When BaSr$_3$Cu$_2$O$_6$ in C2, monoclinic is calculated with DFT (PBE) (remark: doubtful: it includes the strain energy of another functional's geometry), the formation enthalpy is -2.0 eV atom⁻¹.
We ran DFT (PBEsol) on the (010) surface plane of MgSnO$_2$ in P2$_1$/m, monoclinic (thickness t = 7.0 Å) and found that its ionization energy is 4.6 eV.
We ran DFT (LDA) on the (110) surface plane of RuTi in Pm$\bar{3}$m, cubic (thickness t = 6.4 Å) and found that its E$_{surf}$ is 3.0 J/m2.
We ran SevenNet-l3i5 (machine-learned potential) on M'-YTaO$_4$ and found that its formation enthalpy is -3.3 eV atom⁻¹. Experiment gives it a formation enthalpy of -2067 kJ/mol (M' monoclinic, powder, 298 K, oxide melt solution calorimetry with literature oxide enthalpies).
We ran DFT (LDA) on the (10$\bar{1}$0) surface plane of WZ AlAs (thickness t = 3.5 Å) and found that its E$_{surf}$ is 0.7 J/m2.
When the (11$\bar{2}$0) surface plane of delta-WN in P$\bar{6}$m2, hexagonal (thickness t = 10.0 Å) is calculated with WC, the workfunction is 4.5 eV. Measurements on WN (phase not stated) find a work function of 5 eV (capacitor top electrode material).
When a two-dimensional structure of Sb$_2$Se$_3$ in Pnma, orthorhombic (number of layers: 2) is calculated with PBE+D3(BJ), the ionization energy is 5.0 eV. Measurements on Sb2Se3 (orthorhombic, Pbnm setting, Pnma) find an ionisation energy of 5.13 eV ((100) face, XPS valence band edge and secondary electron cut-off).
We ran MACE-MPA-0 (machine-learned potential) on SnSi$_2$O$_6$ in C2, monoclinic and found that its mixing energy relative to SiO$_2$ and SnO$_2$ in the P3221 structure is 5.024 meV atom⁻¹.
When a neutral P vacancy (site 3 of 4) in Ga3AlP4 in P3m1 (32-atom cell, from the pure elements) is calculated with DFT (PBE), the E$_f$ is 3.2 eV.
We ran DFT (PBEsol) on Al5InP6 in Cm and found that its cell parameter a is 6.781 Å, its b-axis length is 11.75 Å, its lattice constant c is 6.781 Å, its density is 2.840 g/cm^3, its mean nearest-neighbour (NN) spacing is 2.378 Å and its interaxial angle β in the conventional cell is 109.4 °.
When TaReSi4 in P-1 is calculated with DFT (PBE), the atomic volume is 14 Å3/atom.
When the (010) surface of In4P3As in Cm (8.4 Å film) is calculated with DFT (r2SCAN), the ionization energy is 5.5 eV.